DFT results

| crystal | space group | system | functional | result | observed |
|---|---|---|---|---|---|
| Bi2AlSbTe6 | Pm | - | TASK | average electron effective mass 0.28 m_0 | - |
| ZrCuGa | P6<sub>3</sub>/mmc | - | r²SCAN | average volume per atom 16.5 Å³ per atom | - |
| C<sub>16</sub>H<sub>10</sub>ZnN<sub>4</sub>O<sub>2</sub> | P-1 | at p = 6 GPa | PBE0 | calculated direct gap E<sub>g</sub>,dir 3.841 eV | - |
| VPt | P4/mmm | - | PET-OMat-S (machine-learned potential) | average volume per atom 14.3 Å³ per atom | volume 14.08 Å³/atom (diffraction) |